{"formula": "MoRe2O9", "sg": "P4/mmm", "xc": "MACE-MPA-0 (machine-learned potential)", "lowest optical phonon at the zone centre (negative if imaginary) [cm⁻¹]": -130.1}
{"formula": "MnS", "sg": "P63/mmc", "case": "at 5 GPa", "xc": "HSE", "magnetic moment [μB per atom]": 0.00}
{"formula": "Ba2YNbO6", "sg": "Fm-3m", "case": "+0.75% biaxial strain in the (110) plane", "experiment": "unstrained Ba2YNbO6 (Fm-3m): static permittivity 29 (ceramic, 300 K, at 4.9 GHz)", "xc": "GGA-PBE", "remark": "doubtful", "static dielectric constant": 92.6}
{"formula": "CuAl2O2S2", "sg": "Imma, no. 74", "xc": "SevenNet-l3i5 (machine-learned potential)", "remark": "without LO-TO splitting", "highest zone-center phonon [cm⁻¹]": 584}
{"formula": "NaCl-type stannous selenide", "experiment": "volume 27.27 Å³/atom (diffraction)", "xc": "GGA-PBEsol", "volume [Å³ per atom]": 26.3}
{"formula": "RuCuAl2", "sg": "Cmme, no. 67", "case": "uniaxial [100] strain of +2.4%", "xc": "r²SCAN", "lattice constant a [Å]": 5.191, "lattice constant b [Å]": 8.085, "lattice constant c [Å]": 5.094, "density [g/cm³]": 6.791, "mean distance to the nearest neighbour [Å]": 2.542, "shortest distance from Cu to its first shell of neighbours [Å]": 2.547}
{"formula": "RuRhNiAl3", "sg": "P4mm", "xc": "MACE-MPA-0 (machine-learned potential)", "bulk modulus [GPa]": 184}
{"formula": "simple cubic elemental antimony", "experiment": "Sb (R-3m): bulk modulus 39.8 GPa", "xc": "GGA-PBEsol", "bulk modulus [GPa]": 65}
{"formula": "zinc-blende CdS", "sg": "F-43m", "experiment": "volume 24.81 Å³/atom (diffraction)", "xc": "GGA-PBE", "volume [Å³ per atom]": 26.2}
{"formula": "BaSnGe3O9", "sg": "P-6c2", "case": "at 16 GPa", "xc": "GGA-PBEsol", "hole mass (harmonic mean over directions) [m_e]": 3.123}
{"formula": "ordered In0.5Ga0.5Se", "sg": "P63mc, no. 186", "xc": "PET-OMAD-S+D3(BJ) (machine-learned potential)", "remark": "without LO-TO splitting", "highest zone-center phonon [cm⁻¹]": 270}
{"formula": "Ca2ScNbO6", "sg": "I4/m, no. 87", "xc": "GGA-PBE", "volume [Å³ per atom]": 12.6}
{"formula": "RhCo3Ni4Al8", "sg": "P4/mmm", "xc": "GGA-PBEsol", "density of states within about 0.4 eV of the Fermi level [states/eV per atom]": 0.504}
{"formula": "CsInCl4", "sg": "P42/nmc", "case": "at 4 GPa", "xc": "GGA-PBE", "remark": "doubtful", "hole mass (harmonic mean over directions) [m_e]": 1.159}
{"formula": "Pb4P", "sg": "I4/mmm, no. 139", "xc": "PET-MAD-S 1.6 (machine-learned potential)", "remark": "without LO-TO splitting", "highest zone-center phonon [cm⁻¹]": 125}
{"formula": "silicon(IV) selenide", "sg": "Ibam, no. 72", "case": "uniaxial [001] strain of -2.4%", "experiment": "unstrained SiSe2 (phase not stated): band gap 2.4 eV", "xc": "HSE03", "theoretical band gap [eV]": 2.11}
{"formula": "columbium carbide", "sg": "P-6m2, no. 187", "xc": "PET-OMAD-S (machine-learned potential)", "lowest optical phonon at the zone centre (negative if imaginary) [cm⁻¹]": 440.0}
{"formula": "ordered Ta0.5Nb0.5P", "sg": "P-6m2, no. 187", "xc": "PET-MAD-S 1.6 (machine-learned potential)", "formation energy [eV per atom]": -1.07}
{"formula": "hcp Cu", "sg": "P63/mmc", "case": "-1.2% biaxial strain in the (11-20) plane", "xc": "GGA-PBE", "density of states within about 0.2 eV of the Fermi level [states/eV per atom]": 0.321, "mean Fermi velocity [10⁵ m/s]": 9.606, "energy relative to the unstrained cell [meV/atom]": 2.526, "mean in-plane stress, positive in tension [GPa]": -2.725}
{"formula": "LaScO3", "sg": "R3c", "xc": "MACE-MPA-0 (machine-learned potential)", "formation energy [eV per atom]": -3.67}
{"formula": "GeHfO4", "sg": "P-6m2, no. 187", "experiment": "GeHfO4 (I41/a): volume 10.34 Å³/atom (diffraction)", "xc": "r²SCAN", "volume [Å³ per atom]": 25.2}
{"formula": "15R-zinc monosulfide", "experiment": "ZnS (sphalerite, F-43m): band gap 3.6 eV", "xc": "mBJ", "theoretical smallest direct gap [eV]": 3.842}
{"formula": "TiCrTe2", "sg": "P-3m1, no. 164", "xc": "r²SCAN", "theoretical band gap [eV]": 0.00}
{"formula": "lead zirconate titanate 50/50", "sg": "P4mm, no. 99", "case": "uniaxial [100] strain of +1.6%", "xc": "HSE", "theoretical band gap [eV]": 3.57}
{"formula": "Y4P3F3", "sg": "P2/m", "xc": "GGA-PBE", "formation energy [eV per atom]": -2.39}
{"formula": "In2SnV3O8", "sg": "Cc", "xc": "PBE+U", "volume [Å³ per atom]": 12.9}
{"formula": "InGa4AsSb4", "sg": "R3m", "xc": "MACE-MPA-0 (machine-learned potential)", "formation energy [eV per atom]": -0.15}
{"formula": "SrPbTi2O6", "sg": "I-42m", "case": "+1.5% biaxial strain in the (110) plane", "xc": "GGA-PBE", "theoretical smallest direct gap [eV]": 1.864}
{"formula": "MgPb2O3", "case": "freestanding sheet", "xc": "LDA", "electron affinity [eV]": 2.20}
{"formula": "zinc-blende gallium monoarsenide", "sg": "F-43m, no. 216", "case": "uniaxial [110] strain of +3%", "xc": "GGA-PBE", "lowest optical phonon at the zone centre (negative if imaginary) [cm⁻¹]": 245.2}
{"formula": "FeNiP2Br2", "sg": "Pm, no. 6", "case": "biaxial ε∥ = -3.6%, (001) plane", "xc": "GGA-PBEsol", "density of states within about 0.2 eV of the Fermi level [states/eV per atom]": 0.595, "energy relative to the unstrained cell [meV/atom]": 20.80, "mean in-plane stress, positive in tension [GPa]": -5.856}
{"formula": "MoSeTe", "case": "freestanding sheet", "xc": "GGA-PBEsol", "theoretical smallest direct gap [eV]": 1.181}